Simulation summary

formula, symmetry, theory, result, experiment
K2Mg(CO3)2 (potassium magnesium carbonate), "R-3m, No. 166", BLYP, isotropic shear modulus 25.8 GPa; isotropic Young's modulus 65.2 GPa; isotropic Poisson's ratio 0.263; elastic constant C11 139 GPa; elastic constant C12 47.2 GPa; elastic constant C13 17.4 GPa, -
aragonite-type strontium carbonate, -, HSE, isotropic shear modulus 31.3 GPa; isotropic Young's modulus 80.2 GPa; isotropic Poisson's ratio 0.281; elastic constant C11 75.4 GPa; elastic constant C12 31.3 GPa; elastic constant C13 40.4 GPa, "shear modulus 32 GPa (strontianite (aragonite type), single crystal, 298 K, from single-crystal stiffnesses, Brillouin spectroscopy)"
palmierite-type strontium phosphate, -, GGA-PBEsol, isotropic shear modulus 47.2 GPa; isotropic Young's modulus 121 GPa; isotropic Poisson's ratio 0.286; elastic constant C11 153 GPa; elastic constant C12 64.5 GPa; elastic constant C13 55.2 GPa, -
LiSrAlF6, P-31c, r²SCAN+rVV10, isotropic shear modulus 32.4 GPa; isotropic Young's modulus 83.9 GPa; isotropic Poisson's ratio 0.296; elastic constant C11 109 GPa; elastic constant C12 43.1 GPa; elastic constant C13 51.3 GPa, "Young's modulus 109 GPa (trigonal, 300 K)"
Cr2O3 (chromium(III) oxide), "R-3c, No. 167", rev-vdW-DF2, isotropic shear modulus 98.7 GPa; isotropic Young's modulus 257 GPa; isotropic Poisson's ratio 0.300; elastic constant C11 309 GPa; elastic constant C12 134 GPa; elastic constant C13 179 GPa, "shear modulus 123.2 GPa (eskolaite, single crystal, 298 K, isotropic average), Young's modulus 276 GPa (possibly elevated), Poisson's ratio 0.266 (isotropic average of measured elastic constants), C11 374 GPa (single crystal), C12 148 GPa (eskolaite, 298 K), C13 175 GPa (eskolaite, 298 K)"
alpha-Zr, P63/mmc, vdW-DF-cx, isotropic shear modulus 33.1 GPa; isotropic Young's modulus 89.5 GPa; isotropic Poisson's ratio 0.351; elastic constant C11 151 GPa; elastic constant C12 68.8 GPa; elastic constant C13 72.2 GPa, "shear modulus 35.8 GPa (polycrystal), Young's modulus 98 GPa (hcp), Poisson's ratio 0.33 (α, hcp, polycrystal), C11 143.4 GPa (single crystal, ultrasonic), C12 73.04 GPa (α (hcp), single crystal, 298 K, adiabatic), C13 65.3 GPa (single crystal, 298 K)"
B2 CdTm, -, HSEsol, isotropic shear modulus 35.7 GPa; isotropic Young's modulus 91.3 GPa; isotropic Poisson's ratio 0.279; elastic constant C11 92.3 GPa; elastic constant C12 57.1 GPa; elastic constant C13 57.1 GPa, -
B2 AgMg, -, vdW-DF-cx, isotropic shear modulus 30.9 GPa; isotropic Young's modulus 80.8 GPa; isotropic Poisson's ratio 0.309; elastic constant C11 88.3 GPa; elastic constant C12 61.4 GPa; elastic constant C13 61.4 GPa, "C11 85 GPa, C12 56 GPa (B2, single crystal, 298 K)"
Mn-Sn compound Mn3Sn, "P6_3/mmc, No. 194", AM05, isotropic shear modulus 65.3 GPa; isotropic Young's modulus 174 GPa; isotropic Poisson's ratio 0.328; elastic constant C11 301 GPa; elastic constant C12 122 GPa; elastic constant C13 88.5 GPa, "C13 18.1 GPa (hexagonal kagome, antiferromagnetic, single crystal, 300 K, resonant ultrasound spectroscopy)"
AlB2-type vanadium diboride, "P6/mmm, No. 191", vdW-DF2, isotropic shear modulus 211 GPa; isotropic Young's modulus 497 GPa; isotropic Poisson's ratio 0.178; elastic constant C11 625 GPa; elastic constant C12 110 GPa; elastic constant C13 116 GPa, Young's modulus 510 GPa
antifluorite magnesium plumbide, -, MS2, isotropic shear modulus 25.3 GPa; isotropic Young's modulus 62.5 GPa; isotropic Poisson's ratio 0.238; elastic constant C11 68.3 GPa; elastic constant C12 25.4 GPa; elastic constant C13 25.4 GPa, "shear modulus 28.3 GPa, Young's modulus 68.2 GPa, Poisson's ratio 0.21, C11 71.7 GPa, C12 22.1 GPa"
Mg7Si4O16H2, "C2, No. 5", HSEsol, isotropic shear modulus 97.3 GPa; isotropic Young's modulus 240 GPa; isotropic Poisson's ratio 0.235, -
spinel zinc gallate, "Fd-3m, No. 227", r²SCAN+D4, isotropic shear modulus 87.8 GPa; isotropic Young's modulus 230 GPa; isotropic Poisson's ratio 0.310; elastic constant C11 276 GPa; elastic constant C12 165 GPa; elastic constant C13 165 GPa, Young's modulus 227 GPa (polycrystal)
K2Zn(CN)4 (potassium zinc cyanide), "Fd-3m, No. 227", DFT-LDA, isotropic shear modulus 4.16 GPa; isotropic Young's modulus 11.8 GPa; isotropic Poisson's ratio 0.416; elastic constant C11 31.7 GPa; elastic constant C12 19.1 GPa; elastic constant C13 19.1 GPa, -
orthorhombic perovskite sodium manganese trifluoride, -, optB88-vdW, isotropic shear modulus 26.3 GPa; isotropic Young's modulus 69.6 GPa; isotropic Poisson's ratio 0.323; elastic constant C11 119 GPa; elastic constant C12 46.1 GPa; elastic constant C13 54.3 GPa, -
BaMnF4, Cmc21, r²SCAN0, isotropic shear modulus 25.4 GPa; isotropic Young's modulus 66.8 GPa; isotropic Poisson's ratio 0.316; elastic constant C11 149 GPa; elastic constant C12 40.3 GPa; elastic constant C13 61.9 GPa, -